First-principles data

crystal  symmetry  case  functional  result  observed
trigonal ordered Cd$_{0.5}$Zn$_{0.5}$Se$_{0.75}$Te$_{0.25}$  #156  -  HSE06  theoretical direct gap E$_g$,dir 0.812 eV  -
orthorhombic Na1 S1  #64  +1.5% shear strain between [100] and [010]  HSE06  theoretical direct gap E$_g$,dir 3.083 eV; m$_h$* (harmonic average over directions) 1.467 m0; strain energy E$_s$ 0.113 meV atom⁻¹; shear stress σ$_s$ 0.112 GPa  -
rhombohedral In2 N5 Sc2 Y1  #160  -  HSEsol  theoretical direct gap E$_g$,dir 2.773 eV  -
trigonal Pt2 S4 Se2 Sn1  #156  +1.5% biaxial strain in the (0001) plane  r2SCANh  theoretical direct gap E$_g$,dir 1.551 eV  -
ilmenite-type MgGeO$_3$  #148  -0.5% uniaxial strain along [0001]  DD-r2SCANH  theoretical direct gap E$_g$,dir 7.635 eV  unstrained MgGeO3 (Pbca): optical gap = 5.68 eV (polycrystal, 295 K, diffuse reflectance)
rhombohedral Bi$_2$Te$_3$  -  +1.6% uniaxial strain along [0001]  r²SCAN  theoretical direct gap E$_g$,dir 0.781 eV  unstrained Bi2Te3 (R-3m): smallest direct gap = 0.18 eV
monoclinic Ge1 H4  #15  -  evGW0@PBEsol  theoretical direct gap E$_g$,dir 3.011 eV  -
orthorhombic Cl4 Na2 Sn1  #65  -  HSE06  theoretical direct gap E$_g$,dir 4.051 eV; m$_h$* (harmonic average over directions) 1.822 m0  -
trigonal Ga3 N7 P1 Sc5  #156  on the lattice of Ga3Al5N7P  r²SCAN  theoretical direct gap E$_g$,dir 0.485 eV  -
monoclinic Al2 Ga1 Se3  #12  on the lattice of GaAl2Te3  r²SCAN  theoretical direct gap E$_g$,dir 1.510 eV  -
InAlAs2  P3m1  -1% biaxial strain in the (11-20) plane  DD-RSH-CAM  theoretical direct gap E$_g$,dir 1.366 eV  -
monoclinic C$_5$H$_4$F$_2$OS$_2$  #15  +1.5% biaxial strain in the (100) plane  RS-DDH  theoretical direct gap E$_g$,dir 6.431 eV  -
Pb2CdSnTe4  R3m  at 1 GPa  r²SCAN  theoretical direct gap E$_g$,dir 0.823 eV  -
orthorhombic ordered Sc$_{0.2}$In$_{0.6}$Al$_{0.2}$N  #44  +3% biaxial strain in the (001) plane, other dimensions held  PBEsol  theoretical direct gap E$_g$,dir 0.469 eV  -
Zr2NbReS8  Imm2  -  GFN1-xTB (tight binding)  theoretical direct gap E$_g$,dir 0.279 eV  -
triclinic Br14 C20 N4  #2  at 3 GPa  rVV10  theoretical direct gap E$_g$,dir 1.085 eV  -